Calculated properties

Ca₂TlInBr₅Cl [No. 1]
functional: optB88-vdW
hole mass (harmonic mean over directions): 2.971 m_e

Rb₂CdGeSe₄ [No. 121]
functional: GGA-PBEsol
bulk modulus: 22 GPa

TiGeO4 [I-4m2]
functional: DFT-LDA
volume: 10.7 Å³/atom

Ga₂AlPSb₂ [No. 156]
functional: optB88-vdW
volume: 26.9 Å³/atom

NaLi₅TePo₂ [No. 44]
functional: GGA-PBEsol
bulk modulus: 23 GPa

NaFeO₆Br [No. 149]
functional: MACE-MPA-0+D3(BJ) (machine-learned potential)
remark: doubtful: it relaxed to a cell whose proportions differ from the given one's by over 8%
shear modulus (Hill average): 23.75 GPa
Young's modulus (Hill average): 63.11 GPa
elastic constant C11: 144.4 GPa
elastic constant C12: 70.62 GPa
elastic constant C13: 40.01 GPa
elastic constant C33: 53.64 GPa

TaAu [No. 129], +1.2% uniaxial strain along [100]
functional: r²SCAN
remark: without LO-TO splitting
highest zone-center phonon: 182 cm-1

CuInW2O8 [C2/c]
functional: MACE-MPA-0 (machine-learned potential)
volume: 12.3 Å³/atom
measured: volume = 11.68 Å³/atom (diffraction)

YZnNS [No. 166]
functional: PET-OMAD-S+D3(BJ) (machine-learned potential)
formation energy: -1.04 eV/atom

Mg₃Cu₂In [No. 123], -0.75% biaxial strain in the (001) plane
functional: r²SCAN
density of states within about 0.2 eV of the Fermi level: 0.282 states/eV per atom

Mo3Mn [Cmmm]
functional: vdW-DF-cx
density of states within about 0.2 eV of the Fermi level: 0.788 states/eV per atom
mean Fermi velocity: 4.645 10⁵ m/s
spin polarisation near the Fermi level: 23.58 %
largest spin moment on one atom: 1.768 μB

Ta₂O₅ [No. 65], +0.8% biaxial strain in the (010) plane
functional: GGA-PBEsol
volume: 13.9 Å³/atom
measured: unstrained Ta2O5 (Pmmm): volume = 12.73 Å³/atom (diffraction)